{"formula": "SnZnSi2O6", "sg": "C2/c, #15", "case": "(100) biaxial strain, ε = +2.25%", "xc": "PBEsol", "energy relative to the unstrained cell [meV/atom]": 4.072, "mean in-plane stress, positive in tension [GPa]": 2.297}
{"formula": "NaSrIn3P4", "sg": "P-43m", "xc": "PBE", "formation energy [eV/atom]": -0.31}
{"formula": "cuprite Cu2O", "expt.": "band gap 2.06 eV (cuprite)", "xc": "HSE06", "calculated band gap [eV]": 2.13}
{"formula": "ordered Cd0.375Mg0.625S", "sg": "P3m1, #156", "xc": "PBEsol", "volume [Å³/atom]": 23.4}
{"formula": "PdNi3", "sg": "Cmmm, #65", "xc": "EAM (force field)", "remark": "without LO-TO splitting", "highest zone-center phonon [cm-1]": 294}
{"formula": "NaBiTi2O6", "sg": "C2/m, #12", "case": "(100) biaxial strain, ε = +2%", "xc": "LDA", "electron effective mass [m_e]": 1.62}
{"formula": "PbGe15", "sg": "P3m1, #156", "xc": "r2SCAN", "volume [Å³/atom]": 23.9}
{"formula": "Ag2InSn", "sg": "P-6m2, #187", "case": "uniaxially strained by -1.5% along [0001]", "xc": "PBE", "mean transverse strain [%]": 0.719}
{"formula": "RuSi", "sg": "P63/mmc, #194", "case": "hexagonal wurtzite as starting point", "xc": "LDA", "volume [Å³/atom]": 16.4}
{"formula": "In3GaSe2S2", "sg": "P3m1", "case": "+1.5% biaxial strain in the (0001) plane", "xc": "LDA", "energy relative to the unstrained cell [meV/atom]": 3.038, "mean in-plane stress, positive in tension [GPa]": 1.256}
{"formula": "ZnInGaTe4", "sg": "C2, #5", "xc": "PBEsol", "remark": "doubtful: it relaxed to a cell whose proportions differ from the given one's by over 8%", "elastic Debye temperature [K]": 189.0}
{"formula": "KTlAl2Cl8", "sg": "Cmmm, #65", "xc": "PBEsol", "remark": "without LO-TO splitting", "highest zone-center phonon [cm-1]": 388}
{"formula": "VPBr", "case": "ultrathin sheet, in-plane εxx = εyy = +2%", "xc": "r2SCAN", "remark": "doubtful", "magnetic moment [μB/atom]": 0.19}
{"formula": "Ca3Ni4Bi8", "sg": "Pbam, #55", "xc": "PBE", "volume [Å³/atom]": 24.8}
{"formula": "η2-AlCu", "sg": "C2/m, #12", "case": "initial structure: P-1", "expt.": "volume 14.03 Å³/atom (diffraction)", "xc": "MACE-MPA-0 (machine-learned potential)", "volume [Å³/atom]": 14.0}
{"formula": "MnFeNi2", "sg": "C2/m, #12", "xc": "MEAM (force field)", "remark": "not the ground state", "lowest optical phonon at the zone centre (negative if imaginary) [cm⁻¹]": 134.7}
{"formula": "Li3LaBi2", "sg": "P-3m1, #164", "case": "+2% (0001) biaxial strain, out-of-plane dimension fixed", "xc": "RPBE", "calculated smallest direct gap [eV]": 0.801}
{"formula": "Co4NiSi10", "sg": "C2/m, #12", "case": "uniaxially strained by -3.6% along [010]", "xc": "GFN1-xTB (tight binding)", "energy relative to the unstrained cell [meV/atom]": 5.711, "uniaxial stress, positive in tension [GPa]": -3.407}
{"formula": "Sr4Bi3", "sg": "I-43d, #220", "case": "ε = +2.4% along [111], all other strain components zero", "xc": "PBEsol", "energy relative to the unstrained cell [meV/atom]": 2.375, "uniaxial stress, positive in tension [GPa]": 1.055}
{"formula": "In5GaSbAs5", "sg": "Cm", "xc": "r2SCAN", "calculated band gap [eV]": 0.00}
{"formula": "Ta3AlC4", "sg": "Cmmm", "xc": "MACE-MPA-0 (machine-learned potential)", "shear modulus (Hill average) [GPa]": 167.1, "Young's modulus (Hill average) [GPa]": 426.9}
{"formula": "CuAlO2", "sg": "P4mm, #99", "xc": "PBEsol", "mean Fermi velocity [10⁵ m/s]": 1.726}
{"formula": "LiLaBi2", "sg": "P4/nmm, #129", "case": "uniaxially strained by +1.5% along [110]", "xc": "PBEsol", "volume [Å³/atom]": 27.4}
{"formula": "Hf2ZrTiSi4", "sg": "Pm", "case": "+1.6% biaxial strain in the (010) plane", "xc": "r2SCAN", "volume [Å³/atom]": 16.9}